Computed values

GGA-PBE run on LiNbNCl in P6̄m2 finished: density of states within about 0.2 eV of the Fermi level = 0.507 states/eV per atom
PET-OMat-S (machine-learned potential) run on SiGe2N4 in P21/m finished: volume = 12.0 Å³/atom
GW (G₀W₀@LDA) run on PbTiO₂Se in P4mm finished: calculated band gap = 1.86 eV
HSE06@PBE run on MgGeN2 in R-3m, -1% biaxial strain in the (0001) plane finished: calculated smallest direct gap = 4.251 eV; vs measured: MgGeN2 (Pna21): band gap 4.28 eV (film, optical transmittance)
PW91 run on TaW₄Mo₃ in Cmmm finished: volume = 16.2 Å³/atom
RPBE run on CuBiS2 in Pnma, +2.4% biaxial strain in the (001) plane finished: calculated smallest direct gap = 0.587 eV; vs measured: unstrained CuBiS2 (Pnma): band gap 1.65 eV
GGA-PBEsol run on RuNbO4 in Cmmm, at 5 GPa finished: density of states within about 0.2 eV of the Fermi level = 0.647 states/eV per atom, largest spin moment on one atom = 0.000 μB
PET-OMat-S (machine-learned potential) run on Ge₃Si in P4̄m2, +1.5% [100] uniaxial strain (remark: without LO-TO splitting) finished: highest zone-center phonon frequency = 379 cm-1
GLLB-SC run on MgZnSi₂N₄ in P2₁ finished: calculated band gap = 5.81 eV
GGA-PBEsol run on boron arsenide in F4̄3m, cell parameters taken from BP (remark: without LO-TO splitting) finished: highest zone-center phonon frequency = 809 cm-1; vs measured: unstrained BAs (zinc blende, F-43m): highest zone-centre phonon 697.7 cm⁻¹ (single crystal, Raman spectroscopy)
PBE+D3(BJ) run on CuAu-ordered InGaP2 in P-4m2 (remark: doubtful: it includes the strain energy of another functional's geometry) finished: formation energy = -0.30 eV/atom
PET-OMAD-S (machine-learned potential) run on NaAgCl₂ in P3m1 finished: elastic constant C44 = 14.99 GPa, Poisson's ratio (Hill average) = 0.342, longitudinal speed of sound in a polycrystal = 3.560 km/s, transverse speed of sound in a polycrystal = 1.746 km/s, elastic Debye temperature = 211.3 K
GFN1-xTB (tight binding) run on GeSi₃ in P2/m, +1.6% (001) biaxial strain (remark: without LO-TO splitting) finished: highest zone-center phonon frequency = 431 cm-1; vs measured: Si0.75Ge0.25 (diamond-type random alloy, Fd-3m): highest zone-centre phonon 502 cm⁻¹ (film, 300 K, Raman scattering)
WC run on HgZnTe₂ in R3m finished: volume = 30.8 Å³/atom
GGA-PBEsol run on AlB2-type titanium diboride in P6/mmm, -1% (112̄0) biaxial strain finished: density of states within about 0.2 eV of the Fermi level = 0.120 states/eV per atom, energy relative to the unstrained cell = 3.636 meV/atom, mean in-plane stress, positive in tension = -6.901 GPa
PET-OMat-S (machine-learned potential) run on WZ indium(III) phosphide finished: shear modulus (Hill average) = 31.41 GPa, Young's modulus (Hill average) = 79.72 GPa, elastic constant C11 = 102.1 GPa, elastic constant C12 = 41.41 GPa, elastic constant C13 = 27.71 GPa, elastic constant C33 = 120.0 GPa; vs measured: InP (F-43m): shear modulus 33 GPa, Young's modulus 95 GPa (polycrystal)
r2SCAN meta-GGA run on InAlAsSb in P-4m2 finished: formation energy = -0.33 eV/atom
GGA-PBEsol run on HfTiGe₂Si₂ in F222 finished: density of states within about 0.2 eV of the Fermi level = 0.340 states/eV per atom
GGA-PBEsol run on Mn2PAs in Pmn21 finished: net magnetic moment = 0.74 μB/atom
PBE+D2 run on AsSbSeTe2 in R3m (remark: doubtful: it includes the strain energy of another functional's geometry) finished: formation energy = -0.13 eV/atom
GGA-PBEsol run on InAl₂P₃ in I4̄m2 finished: elastic constant C33 = 113.2 GPa, elastic constant C44 = 52.71 GPa, Poisson's ratio (Hill average) = 0.284, Vickers hardness (empirical estimate) = 6.105 GPa, longitudinal speed of sound in a polycrystal = 6.374 km/s, transverse speed of sound in a polycrystal = 3.502 km/s
GGA-PBEsol run on nickeline (NiAs) in P63/mmc finished: volume = 13.9 Å³/atom; vs measured: volume 14.07 Å³/atom (diffraction)
r2SCAN+rVV10 run on cobalt iodide in C2/m (remark: doubtful: the cell's symmetry or starting geometry may have kept it from a lower structure) finished: largest spin moment on one atom = 2.451 μB
GGA-PBEsol run on Co2NiSi6 in P-3m1, at 8 GPa finished: density of states within about 0.2 eV of the Fermi level = 0.210 states/eV per atom